First-principles data

DFT-r2SCAN gives the Y-Pd compound Y5Pd14 (space group C2/m, monoclinic) a volume of 17.9 Å³/atom. DFT-r2SCAN predicts that the Ba-Ni-Pt compound Ba2NiPt2 (space group P-3m1, trigonal) has a volume of 32.0 Å³/atom. DFT-r2SCAN predicts that FeRuIrGe (iron ruthenium iridium germanide) (space group F-43m, cubic) has a volume of 13.5 Å³/atom. DFT-r2SCAN gives LiBeSb (space group P4/nmm) a volume of 18.1 Å³/atom. In the lab, LiBeSb (P63mc) shows a volume of 16.78 Å³/atom (diffraction). DFT-r2SCAN gives Hf2Mo3N6 (space group P63/mcm) a volume of 11.1 Å³/atom. HSEsol predicts that Ba16Ag15Sb15PH (space group Cm, monoclinic) has a volume of 30.2 Å³/atom. r2SCAN+rVV10 gives K12Hg2AsTe5 (space group R-3m, rhombohedral) a volume of 40.3 Å³/atom. r2SCAN+rVV10 predicts that Bi3ScS6 (bismuth scandium sulfide) (space group R-3, rhombohedral) has a volume of 26.1 Å³/atom. r2SCAN+U gives garnet-type Na3Li3Cr2F12 a volume of 11.5 Å³/atom. When it is measured, the volume is 11.71 Å³/atom (diffraction). DFT-r2SCAN predicts that L12 Fe3Ga (space group Pm-3m) has a volume of 12.1 Å³/atom. In the lab, it shows a volume of 12.45 Å³/atom (diffraction). r2SCAN+rVV10 predicts that Be2Ge3As2Te (space group P-4m2, tetragonal) has a volume of 21.0 Å³/atom. r2SCANh predicts that Ag23InBAs7S32 (space group P1, triclinic) has a volume of 22.2 Å³/atom. DFT-r2SCAN predicts that Ag11AlTcO4(PO4)3 (space group P1, triclinic) has a volume of 13.9 Å³/atom. SCAN gives the Ti-Ru-Ga compound Ti2Ru3Ga2 (space group I4/mmm, tetragonal) a volume of 14.1 Å³/atom. DFT-r2SCAN predicts that Al2SnS4 (aluminum tin sulfide) (space group I4, tetragonal) has a volume of 23.6 Å³/atom. r2SCAN+rVV10 predicts that Cs2AgAsTe4 (space group Fddd, orthorhombic) has a volume of 38.7 Å³/atom. DFT-r2SCAN predicts that Ti5Si3N (space group P6_3/mcm, hexagonal) has a volume of 13.6 Å³/atom. DFT-HSE06 gives BaSrNiWO6 (space group F-43m, cubic) a volume of 12.7 Å³/atom. DFT-r2SCAN gives Rb2SnNb4B8O24 (space group P1) a volume of 13.9 Å³/atom. DFT-r2SCAN gives MgHf4Nb6Sn4C8 (space group P2/m, monoclinic) a volume of 15.5 Å³/atom. DFT-r2SCAN predicts that LiF (lithium fluoride) (space group Pnma, orthorhombic) has a volume of 8.5 Å³/atom. When LiF (Fm-3m) is measured, the volume is 8.17 Å³/atom (diffraction). r2SCAN+rVV10 gives SrY2Al2Ge2Te3 (space group R3m, rhombohedral) a volume of 28.4 Å³/atom. DFT-r2SCAN gives Sr4TaN4 (strontium tantalum nitride) (space group P-1, triclinic) a volume of 19.9 Å³/atom. DFT-HSE06 predicts that Re2Se3S (space group P-1, triclinic) has a volume of 23.1 Å³/atom.